Calculated properties

With AM05, we obtain for FeGa2Al6 in P-62m a volume of 15 Å³/atom.

Calculations on Rh2NiInB in P4/mmm with r2SCAN meta-GGA yield a volume of 13 Å³/atom.

Measurements on unstrained CV2 (Pbcn) find a volume of 10.99 Å³/atom (diffraction). Calculations on CV2 in P-3m1 (uniaxial strain ε = +2.4% along [11-20]) with HISS yield a volume of 10 Å³/atom.

Calculations on CaZnOS in P63mc (+1.5% uniaxial strain along [11-20]) with r²SCAN+D3(BJ) yield a volume of 17 Å³/atom.